Calculated properties

With r2SCAN+rVV10, we obtain for orthorhombic Cu₃NiS₅ (copper nickel sulfide) in Cmcm a theoretical density of 4.57 g/cm3, a cohesive energy Ec of 3.92 eV atom⁻¹ and a total DOS at the Fermi energy of 0.237 per eV per atom.
Calculations on monoclinic ZrI₂Br in C2/m with r2SCAN+D4 yield a bulk modulus B of 15 GPa.
Calculations on orthorhombic CaSc₂O₄ (calcium scandium oxide) in Cmcm with derived from the RPA on formation and cohesion (on r2SCAN's orbitals) yield a ΔEf per O atom (RPA) of -6.46 eV.
Calculations on NaCu2O2 in C2/m with LDA+U yield a GBT spin-spiral twist rate of 272 ° per nm.
Calculations on tetragonal Ni₃PdPtCu₃ intermetallic in P4mm with DFT-LDA yield a bulk modulus B of 227 GPa.
Calculations on trigonal AgAu₅Se₃ (silver gold selenide) in P3̄m1 with r2SCAN+rVV10 yield a net spin moment of 0.00 μB/atom.
With r²SCAN, we obtain for tetragonal MnZnCuCaSe₄ in I4̄ a net spin moment of 0.50 μB/atom.
Experiment gives NbLaO4 (C2/c) a bulk modulus of 111 GPa (high-pressure study to 3.3 GPa). Calculations on monoclinic NbLaO₄ with r²SCAN yield a bulk modulus B of 103 GPa.